* CuAu-ordered GaAlAs2 (P-4m2): CHGNet 0.3.0 (machine-learned potential) cell volume per atom 23.7 Å³/atom
* Cd2O7Re2 (Fd-3m): WC cell volume per atom 12.2 Å³/atom [experiment: volume 12.13 Å³/atom (diffraction)]
* BiLaO6Sc2 (P4/mmm): SevenNet-l3i5 (machine-learned potential) cell volume per atom 13.7 Å³/atom
* beta-BFe (Pnma): CHGNet 0.3.0 (machine-learned potential) cell volume per atom 8.0 Å³/atom [experiment: volume 8.23 Å³/atom (300 K, diffraction)]
* MoN2Zr (P-6m2), (0001) biaxial strain, ε = -0.5%: PBEsol cell volume per atom 12.5 Å³/atom
* ordered YTa0.5Nb0.5O4 (C2), (001) biaxial strain, ε = -2%: SevenNet-l3i5 (machine-learned potential) cell volume per atom 12.4 Å³/atom
* ordered CuGa0.5Al0.5O2 (P-3m1), (0001) biaxial strain, ε = +3%: MACE-MPA-0 (machine-learned potential) cell volume per atom 11.4 Å³/atom
* Ga6N8ScY (C2/m): PET-OMat-S (machine-learned potential) cell volume per atom 10.8 Å³/atom
* InN3ScY (P3m1), (10-10) biaxial strain, ε = +0.8%: PBEsol cell volume per atom 12.8 Å³/atom
* alpha-CdO4S, (001) biaxial strain, ε = +3%: AM05 cell volume per atom 12.8 Å³/atom [experiment: unstrained CdO4S (Pmn21): volume 12.12 Å³/atom (diffraction)]
* ZrPtSi (Pnma): PET-MAD-S 1.6 (machine-learned potential) cell volume per atom 16.4 Å³/atom [experiment: volume 16.17 Å³/atom (295 K, diffraction)]
* BiCuO4Sm (I4mm), +0.8% strain applied along the [100] axis: PBE cell volume per atom 14.0 Å³/atom
* β-quartz GeO2 (P6222): LDA cell volume per atom 15.6 Å³/atom [experiment: GeO2 (P42/mnm): volume 9.26 Å³/atom (diffraction)]
* ordered Hg0.25Zn0.75Te (P3m1), (11-20) biaxial strain, ε = -1.5%: PBEsol cell volume per atom 29.1 Å³/atom
* O5Se2Ti2Y2 (I4/mmm), under an applied pressure of 4 GPa: PBEsol cell volume per atom 14.9 Å³/atom
* BiSe4Ta (P-6m2), (0001) biaxial strain, ε = +0.75%: PBE+D3(BJ) cell volume per atom 24.3 Å³/atom